First-principles data

Al2Ru [#139], uniaxially strained by +1% along [100]; DFT-PBE (remark: without LO-TO splitting); highest phonon wavenumber at q = 0 (without LO–TO splitting): 439 cm-1
ZrCu2Au [Fm-3m]; MACE-MPA-0 (machine-learned potential) (remark: without LO-TO splitting); highest phonon wavenumber at q = 0 (without LO–TO splitting): 178 cm-1
SbBN2 [R3m]; PET-OMat-S (machine-learned potential) (remark: without LO-TO splitting); highest phonon wavenumber at q = 0 (without LO–TO splitting): 882 cm-1
BrClN2Ti2 [#25], ε_biax = +1.5% in the (001) plane, all other strains zero; DFT (LDA) (remark: without LO-TO splitting); highest phonon wavenumber at q = 0 (without LO–TO splitting): 639 cm-1
β-In2Se3 [R-3m]; PBE+D3 (remark: without LO-TO splitting); highest phonon wavenumber at q = 0 (without LO–TO splitting): 197 cm-1; vs experimental value: In2Se3 (3-layer polytype, R3m): highest zone-centre phonon 247.5 cm⁻¹ (powder, Raman)
CoCl2, sheet, +2.4% biaxial strain in its plane; MACE-MPA-0 (machine-learned potential) (remark: without LO-TO splitting); highest phonon wavenumber at q = 0 (without LO–TO splitting): 218 cm-1
O3W [#221], +1.6% [001] uniaxial strain, lateral dimensions fixed; DFT (LDA) (remark: without LO-TO splitting); highest phonon wavenumber at q = 0 (without LO–TO splitting): 597 cm-1
AsCdPRb4 [#160], with the lattice vectors of K4CdAsP; DFT-PBEsol (remark: without LO-TO splitting); highest phonon wavenumber at q = 0 (without LO–TO splitting): 349 cm-1
NbP [#109]; SevenNet-0 (machine-learned potential) (remark: without LO-TO splitting); highest phonon wavenumber at q = 0 (without LO–TO splitting): 308 cm-1; vs experimental value: highest zone-centre phonon 389.2 cm⁻¹ (non-centrosymmetric body-centred tetragonal (NbAs type), single crystal, 300 K, polarized micro-Raman)
hcp Pd, (10-10)-plane biaxial strain: +1%; DFT-PBEsol (remark: without LO-TO splitting); highest phonon wavenumber at q = 0 (without LO–TO splitting): 215 cm-1
Al2W [#225]; EAM (force field) (remark: without LO-TO splitting); highest phonon wavenumber at q = 0 (without LO–TO splitting): 189 cm-1
GaLuO3 [#194], uniaxially strained by -1.2% along [1-100]; DFT-PBEsol (remark: without LO-TO splitting); highest phonon wavenumber at q = 0 (without LO–TO splitting): 698 cm-1